compound  symmetry  system  method  remark  result  measured
MgZnH3F  Cm  -  RPBE  doubtful: it includes the strain energy of another functional's geometry  energy relative to the composition-weighted average of MgZnF₄ and MgZnH₄ in their P4̄21m forms 21.52 meV per atom  -
YNbO₄  P2/c  (001) slab, 7.9 Å film  GGA-PBEsol  -  E_vac − E_CBM 3.6 eV  -
SnMoO₅  P2₁/m  atomically thin sheet, 1 layer  rev-vdW-DF2  -  cleavage energy 0.4 J m-2  -
LiMoC2  R-3m  (11-20) surface, 7.7 Å film  GGA-PBEsol  -  work function Φ 4.8 eV  -
HfSnO₄  P2₁/c  (001) slab, 10.7 Å film  r2SCAN+rVV10  doubtful: it includes the strain energy of another functional's geometry  E_surf 1.8 J m-2  -
Fe₂Co₂PtNi  Amm2  -  MACE-MPA-0 (machine-learned potential)  -  frequency of the lowest Γ-point optical mode (negative values denote imaginary frequencies) 121.9 cm⁻¹  -
NbSi₂  -  thin film exposing the (0001) face, about 9 Å thick  r2SCAN meta-GGA  -  D(E) averaged from about 0.2 eV below to about 0.2 eV above E_F 0.709 states/eV per atom  -
zinc-blende SiGe  F-43m  (110) surface, 15.7 Å film, hydrogen-capped  HSE06@PBE  -  E_vac − E_CBM 3.3 eV  -
InGaSSe  P-3m1  sheet, 1 layer  r2SCAN+rVV10  doubtful  ionization energy 6.1 eV  -
W₁₄TaMo  I4̄2m  -  EAM (force field)  -  bulk modulus 264 GPa  -
Cu3Sn  -  (0001) film, about 8 Å thick  r2SCAN meta-GGA  -  work function Φ 4.5 eV  -
SnZnSSe  R3m  atomically thin sheet, 3 layers  rev-vdW-DF2  doubtful  ionization energy 5.2 eV  -
SnO  Pmn21  sheet, 2 layers  PBE+D3(BJ)  -  m_h* (harmonic average over directions) 2.994 m0  -
Cd₃SeTe₂  P3m1  neutral missing tellurium atom (site 1 of 4), 36-atom cell, from the pure elements  GGA-PBEsol  doubtful  formation enthalpy 2.3 eV  -
Pt2CuAl2  P3m1  -  LAK  -  D(E) averaged from about 0.4 eV below to about 0.4 eV above E_F 0.405 states/eV per atom  -
2H-AlP  -  (112̄0) slab, 7.7 Å film  MACE-MPA-0+D3(BJ) (machine-learned potential)  -  E_surf 1.0 J m-2  -
NaAlSi  P4/nmm  (100) slab, 4.1 Å film  DFT-LDA  -  computed band gap E_g 0.3 eV  bulk NaAlSi (P4/nmm): band gap 0 eV (a metal, no gap)
Li₂GeO₃  Cmc2₁  (100) slab, 4.8 Å film  WC  doubtful: it includes the strain energy of another functional's geometry  E_surf 0.7 J m-2  -
CuAu-ordered Ga₂AsP  P4̄m2  -  GFN1-xTB (tight binding)  -  Voigt–Reuss–Hill shear modulus 31.86 GPa; VRH Young's modulus 81.87 GPa; energy relative to the composition-weighted average of GaAs and GaP in their F4̄3m forms -20.49 meV per atom; Poisson's ratio ν_H in the Hill approximation 0.285; polycrystalline longitudinal elastic wave velocity v_l 4.911 km/s; transverse wave speed c_T in a polycrystalline solid 2.694 km/s  -
Ta₃Br₈  P3̄m1  atomically thin sheet, 1 layer  PBE+D3(BJ)  -  cleavage energy 0.3 J m-2  -
Si₄GeSn₃  P2  bismuth on the silicon site (site 1 of 3), 25% Bi  r2SCAN meta-GGA  -  a-axis length 6.209 Å; cell parameter along the b axis 5.851 Å; c lattice constant 6.234 Å; mean dopant–neighbour distance over the 4 closest atoms 2.798 Å; change in cell volume per atom 10.54 %  -
SnSi₅C₆  Pm  -  PET-MAD-S 1.6 (machine-learned potential)  -  average volume per atom 11 Å³/atom  -
WC-type TaC  -  -  GGA-PBEsol  -  D(E) averaged from about 0.2 eV below to about 0.2 eV above E_F 0.805 states/eV per atom; mean magnitude of the group velocity on the Fermi surface 3.762 10⁵ m/s  -
InAlAsSb  R3m  (112̄0) slab, 6.6 Å film  HSE03  -  E_vac − E_CBM 4.5 eV  -